[DFT-r2SCAN] HfNi2Pt [P4/mmm, No. 123], keeping the HfPtPd2 lattice: total magnetic moment per atom = 0.0 μB per atom
[DFT-PBEsol] As4BIn4P [Imm2, No. 44]: volume per atom = 24 Å3/atom
[BEEF-vdW] MgPb3S2Se2 [R-3m, No. 166]: harmonic average of the effective mass of holes over crystal directions = 0.218 m0
[DFT-PBEsol] CdZn2S3 [I-4m2], -1.5% biaxial strain in the (001) plane: energy difference ΔE with respect to the unstrained lattice = 2.483 meV/atom, average in-plane stress (tensile positive) = -1.175 GPa
[DFT-PBEsol] AuNiTe [F-43m, No. 216]: θ_D^el = 133.8 K
[DFT-r2SCAN] Al3BP4 [P-4m2, No. 115]: K_0 = 102 GPa
[HISS+SOC] ordered PbSe0.5S0.25Te0.25 [Cm, No. 8]: volume per atom = 30 Å3/atom
[PET-OMat-S (machine-learned potential)] MgTiZn6 [P4/mmm, No. 123]: volume per atom = 16 Å3/atom
[DD-RSH-CAM] beta-GaSe, (10-10) biaxial strain, ε_∥ = +2%, ε_⊥ = 0: calculated E_g (direct) = 2.269 eV; vs lab value: unstrained GaSe (P63/mmc): smallest direct gap 1.97 eV (powder, diffuse reflectance)
[DFT-HSE06] Hf3Pt2SSe9 [P3m1, No. 156]: calculated E_g (direct) = 1.647 eV
[MACE-MPA-0 (machine-learned potential)] SiGe3O8 [P-4]: volume per atom = 17 Å3/atom
[DFT (LDA)] CuTa [Pmmn, No. 59]: D(E) averaged from about 0.2 eV below to about 0.2 eV above E_F = 0.493 states/eV per atom, average Fermi velocity = 4.227 10⁵ m/s